DFT results

When ScP₅ (space group P2₁/m) is calculated with DFT-r2SCAN, the rms displacement along one axis at 298 K (Sc) is 0.080 Å and the rms displacement along one axis at 298 K (P) is 0.080 Å.
We ran r2SCAN + SOC on negative charge carriers (e⁻) in elpasolite SmNaCs₂Cl₆ and found that its Seebeck coefficient at 300 K (doping 1e+18 per cm³) is -627 μV/K, its Seebeck coefficient at 300 K (doping 1e+19 per cm³) is -429 μV/K, its Seebeck coefficient at 300 K (doping 1e+20 per cm³) is -240 μV/K and its Seebeck coefficient at 300 K (doping 1e+21 per cm³) is -96 μV/K.
When rhombohedral CaC₆ is calculated with DFT-r2SCAN, the resistivity at 300 K (a) is 13 μΩ cm and the resistivity at 300 K (c) is 59 μΩ cm. When it is measured, the resistivity is 46 μΩ cm (in the basal plane, 300 K, dc four-probe).
When Sn₂CdMgP₄ (space group I4̄) is calculated with r2SCAN + SOC, the undoped carriers of each sign (900 K) is 6.7e+15 per cm³.